DFT results

ordered Cd0.5Zn0.5S0.75Te0.25 in P3m1, no. 156 by DFT (PBEsol) -> ΔH_f -0.56 eV per atom
RbAgSc2S4 in P-6m2, no. 187 by HLE17 -> electron effective mass m* 1.19 m0
Cu2GaSi in P4/mmm, no. 123 by DFT (PBEsol) (remark: doubtful: the cell is unstable against strain in DFT) -> elastic stiffness constant C11 153.8 GPa, elastic stiffness constant C12 116.6 GPa, elastic stiffness constant C13 96.22 GPa, elastic stiffness constant C33 192.7 GPa, elastic stiffness constant C44 -36.42 GPa
ordered Mg0.25Cd0.75Se0.25Te0.75 in Pmm2, no. 25 by DFT (r2SCAN) -> atomic volume 33.0 Å³ per atom
Ga6As5Sb in P3m1, no. 156 by DFT (r2SCAN) (remark: without LO-TO splitting) -> maximum zone-center phonon frequency (no LO-TO splitting) 271 1/cm
ZnTlAlSeTe3 in P1, no. 1 by DFT-LDA -> ΔH_f -0.31 eV per atom
NbTiAl in Imma, no. 74, on the lattice of NbVAl by DFT (PBEsol) -> density of states within about 0.2 eV of the Fermi energy 0.871 states/eV per atom, directionally averaged bare plasma frequency 3.997 eV, ρ × λ (directional average) 10.54 10⁻¹⁶ Ω m²
ordered BaSe0.25Te0.75 in Cmmm, no. 65 by DFT-LDA -> computed minimum direct band gap 1.321 eV
BaGa2Sn3 in P6/mmm by hybrid DFT (HSE06) (remark: doubtful: it includes the strain energy of another functional's geometry) -> ΔH_f -0.20 eV per atom
ScPtCuZn in I-4m2, no. 119, on the lattice of ScPtPdZn by DFT (PBEsol) -> density of states within about 0.2 eV of the Fermi energy 0.607 states/eV per atom, average band velocity magnitude at E_F 4.219 10⁵ m/s
LuTaO4 in C2/c, on the lattice of LaTaO4 by HSE06+BSE (remark: doubtful) -> ground-state direct-exciton binding energy 0.881 eV, optical gap (lowest bright exciton) 5.076 eV, n(589 nm) with excitonic effects 2.149
SrTeF6 in Fm-3m, no. 225, on the lattice of CaTeF6 by WC -> computed minimum direct band gap 4.432 eV
AgZnInSe3 in Cm, no. 8 by DFT (r2SCAN) -> atomic volume 26.2 Å³ per atom
BaSrHf3O8 in Cm, no. 8 by HLE17 -> electron effective mass m* 1.89 m0
Ba2Cu2CoO2S2 in I4/mmm, no. 139, at 3 GPa by DFT (PBEsol) -> lowest optical phonon frequency at Γ (imaginary shown as negative) 81.77 1/cm
Ta2TiSi2C5 in P3m1, no. 156, -4.5% biaxial strain in the (11-20) plane, other dimensions held by DFT (r2SCAN) -> density of states within about 0.2 eV of the Fermi energy 0.263 states/eV per atom, E_strain 84.48 meV atom⁻¹, avg. in-plane stress (+ = tension) -26.30 GPa
Ba2H3Br in P-3m1, no. 164 by PET-OMat-S (machine-learned potential) -> atomic volume 22.4 Å³ per atom [experiment: volume = 21.56 Å³/atom (diffraction)]
Rb2TeBr4I2 in C2/m, no. 12 by DFT (r2SCAN) (remark: without LO-TO splitting) -> maximum zone-center phonon frequency (no LO-TO splitting) 184 1/cm
GaAl2PAs2 in P3m1, +1.2% biaxial strain in the (0001) plane by PET-OMat-S (machine-learned potential) -> atomic volume 23.1 Å³ per atom
SrLu2O4 in Fd-3m, no. 227 by DFT (PBEsol) -> computed VBM–CBM gap 3.19 eV
Ti4InMgC2 in P-6m2 by DFT (PBEsol) -> bulk resistivity at room temperature 19.2 μΩ·cm
hexagonal Sc3In in P63/mmc, no. 194 by PET-OMat-S (machine-learned potential) -> ΔH_f -0.30 eV per atom
Rb2Cs2OBr2 in I4/mmm, no. 139 by DFT (PBEsol) -> atomic volume 39.8 Å³ per atom
SrInSiH in P3m1, no. 156 by DFT (PBEsol) -> m_h* (harmonic average over directions) 1.198 m0, polycrystalline shear modulus in the Voigt-Reuss-Hill approximation 35.64 GPa, modulus of elasticity (Hill average) 85.84 GPa, elastic stiffness constant C11 129.2 GPa, elastic stiffness constant C12 39.88 GPa